DFT results

With SevenNet-l3i5 (machine-learned potential), we obtain for Ti3NbN4 [P4/mmm] (+1.2% uniaxial strain along [110]) a volume per atom of 10.0 Å³/atom. Calculations on trigonal AsGa2N [P3m1, #156] with MACE-MPA-0 (machine-learned potential) yield a volume per atom of 17.3 Å³/atom. Calculations on orthorhombic AlB3P4 [Imm2, #44] with PBE+D3(BJ) yield a volume per atom of 16.8 Å³/atom. Calculations on tetragonal O5Ta2 [I4/mmm, #139] with r2SCAN meta-GGA yield a volume per atom of 18.8 Å³/atom. As measured, O5Ta2 (Pmmm) has a volume of 12.73 Å³/atom (diffraction). With MACE-MPA-0 (machine-learned potential), we obtain for orthorhombic Mo3NbW [Fmm2, #42] (under biaxial strain of +2% in the (001) plane) a volume per atom of 16.5 Å³/atom. Calculations on CuNiSn2 [P-3m1] with SevenNet-0 (machine-learned potential) yield a volume per atom of 18.3 Å³/atom. Calculations on cubic perovskite CdCsF3 (under biaxial strain of -2.4% in the (001) plane) with DFT-LDA yield a volume per atom of 16.4 Å³/atom. Calculations on cubic Ba3SSi [Pm-3m, #221] with DFT (PBE) yield a volume per atom of 42.7 Å³/atom.